{"formula": "GeTe", "case": "(11-20) film, about 13 Å thick, with Pb for the outermost Ge", "xc": "hybrid DFT (HSE06)", "calculated band gap [eV]": 0.86}
{"formula": "SrCaPBr", "sg": "P4/mmm", "case": "(110) surface, 9.2 Å film", "xc": "hybrid DFT (HSE06)", "calculated band gap [eV]": 1.31}
{"formula": "MgZnGeO4", "sg": "Imma", "xc": "PBE+D3(BJ)", "calculated band gap [eV]": 1.88}
{"formula": "In2GaPAs2", "sg": "I-4m2", "xc": "DFT-PBE", "calculated band gap [eV]": 0.00}
{"formula": "lead dibromide", "sg": "P63mc", "case": "two-dimensional crystal, 2 layers", "xc": "HSE06@PBE", "calculated band gap [eV]": 3.53, "expt.": "bulk PbBr2 (Pnma): optical gap 3.93 eV (8 K, two-photon excitation spectroscopy)"}
{"formula": "alpha-cristobalite-like carbon dioxide", "xc": "DFT (LDA)", "calculated band gap [eV]": 6.44}
{"formula": "Cd2PI (11-20) surface", "sg": "P3m1", "case": "6.5 Å film", "xc": "DFT-PBE", "calculated band gap [eV]": 1.45}
{"formula": "copper indium ditelluride", "sg": "P-4m2", "case": "two-dimensional crystal, 1 layer", "xc": "hybrid DFT (HSE06)", "calculated band gap [eV]": 1.77, "expt.": "bulk CuInTe2 (I-42d): band gap 1.06 eV"}
{"formula": "ScInN2", "sg": "P4/mmm", "xc": "SCAN", "calculated band gap [eV]": 0.85}
{"formula": "rocksalt barium monotelluride (110) surface", "case": "5.0 Å film", "xc": "hybrid DFT (HSE06)", "calculated band gap [eV]": 3.14}
{"formula": "Bi3SbTe6", "sg": "Cm", "xc": "PBE+D4", "calculated band gap [eV]": 0.16}
{"formula": "CsRbO", "sg": "F-43m", "xc": "HSE06@PBE", "calculated band gap [eV]": 3.10}